First-principles data

We ran HSEsol on Sr2SnO4 (space group P42/ncm) and found that its computed largest energy gap near the Fermi level is 4.804 eV and its computed energy gap between occupied and unoccupied states is 4.804 eV. Measurements on Sr2SnO4 (Cmce) find an optical gap of 4.6 eV (roughly, at an unstated temperature, by optical absorption).
When As substituting for Sb (site 2 of 2) in GeSbF5 (space group P1) (1 in 4) is calculated with DFT-LDA, the computed largest energy gap near the Fermi level is 4.159 eV and the computed energy gap between occupied and unoccupied states is 4.159 eV.